Within PBEsol, Mn3Fe3Ge2 (P-6m2) (-3% uniaxial strain along [0001]) is found to have a magnetization M of 1.28 μB/atom.
the titanium hafnium silicide TiHfSi (P6₃/mmc) (-1.2% biaxial strain in the (0001) plane) was studied in PET-OMAD-S (machine-learned potential), where its lowest optical phonon frequency at Γ (imaginary shown as negative) equals 89.30 1/cm.
Within PBEsol, Mg3CdZn4O8 (Pm) (+2% uniaxial strain along [001]) is found to have a directional harmonic mean hole mass ⟨1/mh*⟩⁻¹ of 0.670 m0, a ΔE vs. the undeformed cell of 2.159 meV atom⁻¹ and a σ_uniaxial (tensile > 0) of 2.920 GPa.
Within PBEsol, the bismuth gallium sulfide BiGaS₃ (R3c) is found to have a formation energy of -0.44 eV/atom.
Within HSE06, Nb2WHfO8 (C2/m) is found to have a calculated bandgap energy of 0.00 eV.
the yttrium gallium aluminum nitride YGaAlN₃ (Cm) (Cm order with 29% unlike pairs) was studied in PBE, where its calculated bandgap energy equals 2.48 eV.
Within PBE, V4Ni2B (Fd-3m) is found to have a magnetization M of 0.11 μB/atom.
intermetallic Ni₃Cu₃Sn₂ (R3m) (at 4.5 GPa) was studied in r2SCAN, where its volume strain εV equals -2.665 %.
SrPbHf2O6 (Amm2) was studied in PBE, where its calculated bandgap energy equals 3.44 eV.
Within SevenNet-l3i5 (machine-learned potential), the sodium lithium tantalum oxide NaLiTa₂O₆ (Cmmm) is found to have a lowest optical phonon frequency at Γ (imaginary shown as negative) of -192.2 1/cm.
Sc3Al2N5 (Immm) was studied in LDA, where its directional harmonic mean hole mass ⟨1/mh*⟩⁻¹ equals 0.413 m0.
Within r2SCAN, the hafnium titanium nitride HfTi₃N₄ (C2/m) (+4.5% biaxial strain in the (001) plane, other dimensions held) is found to have a mean distance to the closest neighbouring atom of 2.151 Å, a distance from nitrogen to the closest atom in its first coordination shell of 2.111 Å and a distance from N to its farthest first-shell neighbor of 2.255 Å.
GaBNP (P6̄m2) (-1% biaxial strain in the (0001) plane) was studied in HSE06@PBE, where its calculated bandgap energy equals 1.29 eV.
ilmenite KSbO₃ (+4.5% shear strain between [0001] and [11-20]) was studied in LDA (remark: doubtful), where its directional harmonic mean hole mass ⟨1/mh*⟩⁻¹ equals 3.606 m0.
Within rev-vdW-DF2, CrTaTe4 (P2/m) (-1% uniaxial strain along [010]) is found to have a distance from Ta to its farthest first-shell neighbor of 2.798 Å and an average lateral strain of 0.475 %.
Within SevenNet-l3i5 (machine-learned potential), Ni₂GeSi (Pmn2₁) is found to have a formation energy of -0.41 eV/atom.
When ZnS (P63mc) is measured, the volume is 19.81 Å³/atom (diffraction). Within PBE+D3, wurtzite ZnS (P63mc) is found to have a cell volume per atom of 19.5 Å3/atom.
Within vdW-DF-C09, the cadmium mercury zinc telluride CdHgZn₂Te₄ (R3m) (+2.25% biaxial strain in the (0001) plane) is found to have a calculated direct band gap of 0.391 eV.
In the lab, unstrained SrCoO3 (cubic perovskite, Pm-3m) shows a saturation moment per atom of 0.5 μB. Within PBE, cubic perovskite SrCoO₃ (-2.4% biaxial strain in the (001) plane) is found to have a magnetization M of 0.51 μB/atom.
When NbC (Fm-3m) is measured, the bulk modulus is 296 GPa. cubic NbC was studied in PET-OMat-S (machine-learned potential), where its bulk modulus B0 equals 284 GPa.
the magnesium tin germanide Mg₄SnGe (P4/mmm) was studied in PBE (remark: without LO-TO splitting), where its highest Γ-point phonon frequency equals 314 1/cm.
Within PBEsol, Al₆P₂AsSb₃ (Pmm2) is found to have a directional harmonic mean hole mass ⟨1/mh*⟩⁻¹ of 0.236 m0, a Hill-averaged shear modulus GH of 34.45 GPa, a Young's modulus (Voigt–Reuss–Hill average) of 87.97 GPa, a Hill-averaged Poisson ratio of 0.277 and an empirical Vickers hardness estimate of 5.202 GPa.
Within PET-OMat-S (machine-learned potential), the cadmium zinc oxide CdZn₃O₄ (P3m1) is found to have a lowest optical phonon frequency at Γ (imaginary shown as negative) of 50.18 1/cm.
Within PBEsol, intermetallic TiTaCo₆ (P4/mmm) (+4.5% biaxial strain in the (100) plane, other dimensions held) (remark: doubtful) is found to have a magnetization M of 0.57 μB/atom.
Measurements on SiO2 (P3121) find a formation enthalpy of -910.9 kJ/mol, or -3.147 eV/atom (298 K, Kubaschewski thermochemical tables). Within LDA, high quartz (SiO₂) (remark: doubtful: it includes the strain energy of another functional's geometry) is found to have a formation energy of -3.03 eV/atom.
the barium lead zirconium oxide BaPbZr₂O₆ (Cm) was studied in r2SCAN, where its formation energy equals -3.15 eV/atom.
Experimentally, FeGa3 (P42/mnm) has a volume of 16.12 Å³/atom (diffraction). Within MACE-MPA-0 (machine-learned potential), intermetallic FeGa₃ (P4₂/mnm) is found to have a cell volume per atom of 15.8 Å3/atom.
Within vdW-DF, Pb₂SbTaO₆ (Amm2) (remark: doubtful: it includes the strain energy of another functional's geometry) is found to have a formation energy of -1.86 eV/atom.
the yttrium aluminum nitride YAlN₂ (C2/m) was studied in PET-OMAD-S (machine-learned potential) (remark: without LO-TO splitting), where its highest Γ-point phonon frequency equals 784 1/cm.
WMoS4 (P-6m2) was studied in PBE+D3(BJ), where its cell volume per atom equals 17.4 Å3/atom.
Within r2SCAN+rVV10, Cd₃SeTe₂ (Imm2) (-1.5% biaxial strain in the (010) plane) is found to have an electron effective mass of 0.09 m0.
Measurements on NbO2 (I41/a) find a volume of 11.72 Å³/atom (diffraction). Within PBEsol, the niobium oxide NbO₂ (I4₁/amd) is found to have a cell volume per atom of 11.6 Å3/atom.